{"compound": "Sn₃GeF₈", "space_group": "C2", "method": "PBE", "density ρ [g/cm^3]": 4.087, "avg. NN distance rNN [Å]": 2.061, "unit cell dimension a [Å]": 7.343, "unit-cell parameter b [Å]": 7.533, "c-axis lattice parameter [Å]": 8.532, "interaxial angle β in the conventional cell [°]": 90.68}
{"compound": "CuO(101) surface", "space_group": "P4₂/mmc", "system": "thickness t = 10.3 Å", "method": "PBE+D3(BJ)", "remark": "doubtful: it includes the strain energy of another functional's geometry", "E_surf [J/m^2]": 0.98}
{"compound": "CuTi(112̄0) surface", "space_group": "P6̄m2", "system": "thickness t = 6.8 Å", "method": "PBEsol", "DOS near EF (about ±0.2 eV) [states/eV per atom]": 1.292}
{"compound": "Mn₂Nb₄TiHfP₄", "space_group": "Pm", "method": "r2SCAN+rVV10", "remark": "doubtful: it includes the strain energy of another functional's geometry", "mixing energy relative to HfNb₂MnP₂ and TiNb₂MnP₂ in the Pmn21 structure [meV/atom]": 1.995}
{"compound": "Sb₈Se₅S₇", "space_group": "Pm", "system": "neutral H at an interstitial site (Hᵢ), supercell size: 40 atoms, reference: pure elements", "method": "r2SCAN+D3(BJ)", "formation energy E_f [eV]": 0.91}
{"compound": "AlGa₂In₂As₅(112̄0) surface", "space_group": "R3m", "system": "thickness t = 4.2 Å", "method": "PBE", "E_surf [J/m^2]": 0.39}
{"compound": "ReMoS₄", "space_group": "P1̄", "method": "PBE+D3(BJ)", "unit cell dimension a [Å]": 3.115, "unit-cell parameter b [Å]": 5.444, "c-axis lattice parameter [Å]": 12.44}
{"compound": "LaCu2In", "system": "(110) film, about 7 Å thick, with Sc for the outermost In", "method": "r2SCAN", "computed band-gap energy [eV]": 0.00}
{"compound": "MnSeO₃", "space_group": "Pnma", "method": "LDA", "remark": "not the ground state", "maximum spin magnetic moment on a single atom [Bohr magnetons]": 4.797, "experiment": "ordered moment 4.64 μB (for Mn, 2.6 K, neutron powder diffraction)"}
{"compound": "WSTe", "space_group": "P3̄m1", "system": "isolated sheet, 3L", "method": "HSE06@PBE", "remark": "doubtful", "CBM depth below vacuum [eV]": 4.42}
{"compound": "Zr₂CS MAX phase", "system": "N-on-C substitution (NC), on 1 of 8 sublattice sites", "method": "PBEsol", "substitutional energy [eV]": -1.50}
{"compound": "Ti₃ZrO₈", "space_group": "C222", "system": "Ta-on-Ti substitution (TaTi) (site 2 of 2), doped with 16.7% tantalum", "method": "PBE", "remark": "doubtful", "total magnetic moment per cell [Bohr magnetons]": 0.203, "maximum spin magnetic moment on a single atom [Bohr magnetons]": 0.046}